Within PBE, TaBiBa₂O₆ (No. 225) is found to have an enthalpy of formation of -2.55 eV/atom.
AlGaIn₂O₆ (No. 187) was studied in WC (remark: doubtful: it includes the strain energy of another functional's geometry), where its enthalpy of formation equals -2.04 eV/atom.
Within PBEsol, InCuO₂ (No. 99) is found to have an enthalpy of formation of -0.76 eV/atom.
LiBiCr4O8 (I-4m2) was studied in PW91 (remark: doubtful: it includes the strain energy of another functional's geometry), where its enthalpy of formation equals -2.00 eV/atom.
Within r2SCAN, K₄SbNbO₆ (No. 143) is found to have an enthalpy of formation of -2.00 eV/atom.
LiNbO3-type TaLiO₃ (relaxed from the Cc phase) was studied in r2SCAN (remark: doubtful: it includes the strain energy of another functional's geometry), where its enthalpy of formation equals -2.93 eV/atom. Measurements on it find a formation enthalpy of -1416 kJ/mol (rhombohedral, powder, 298 K, oxide melt solution calorimetry with thermochemical cycle).
HfNb2N3 (P-3m1) was studied in PBE (remark: doubtful: it includes the strain energy of another functional's geometry), where its enthalpy of formation equals -1.43 eV/atom.
InKClBr (No. 38) was studied in rev-vdW-DF2, where its enthalpy of formation equals -1.45 eV/atom.
Zn₅Mg₃O₈ (No. 6) was studied in PBEsol (remark: doubtful: it includes the strain energy of another functional's geometry), where its enthalpy of formation equals -1.95 eV/atom.
Within PBEsol, AlCoRuTa (No. 99) is found to have an enthalpy of formation of -0.50 eV/atom.
Ni₂K₁₄O₉ (No. 1) was studied in PBE+U, where its enthalpy of formation equals -1.24 eV/atom.
Si₃C₂Ge (No. 156) was studied in PET-OMat-S (machine-learned potential), where its enthalpy of formation equals 0.08 eV/atom.
Within PBEsol, PbSiC₂ (No. 186) is found to have an enthalpy of formation of 0.81 eV/atom.
Within PBEsol, SnZrPb₂O₆ (No. 99) is found to have an enthalpy of formation of -2.03 eV/atom.
Within r2SCAN, Al₅GaPAs₅ (No. 8) is found to have an enthalpy of formation of -0.62 eV/atom.
Within PBEsol, ZnMgO₂ (No. 187) is found to have an enthalpy of formation of -2.10 eV/atom.
Within PET-OMAD-S (machine-learned potential), Cs₂GeBrI₅ (No. 107) is found to have an enthalpy of formation of -1.01 eV/atom.
Ti₂SiGeO₈ (No. 44) was studied in PBEsol, where its enthalpy of formation equals -2.65 eV/atom.
ZrMoN2 (P-3m1) was studied in r2SCAN (remark: doubtful: it includes the strain energy of another functional's geometry), where its enthalpy of formation equals -0.97 eV/atom.
Within PET-OMat-S (machine-learned potential), Ni₂FePt (No. 160) is found to have an enthalpy of formation of -0.01 eV/atom.
GeSb₂Se₂Te₂ (No. 44) was studied in PET-OMAD-S (machine-learned potential), where its enthalpy of formation equals -0.08 eV/atom.
Within PBEsol, AlIn₃N₄ (No. 6) is found to have an enthalpy of formation of -0.32 eV/atom.
Within r2SCAN, ReWSe₄ (No. 187) (remark: doubtful: it includes the strain energy of another functional's geometry) is found to have an enthalpy of formation of -0.33 eV/atom.
ZrSi (No. 63) was studied in PBEsol, where its enthalpy of formation equals -0.53 eV/atom. Experimentally, ZrSi (phase not stated) has a formation enthalpy of -35.4 kcal/mol (298 K).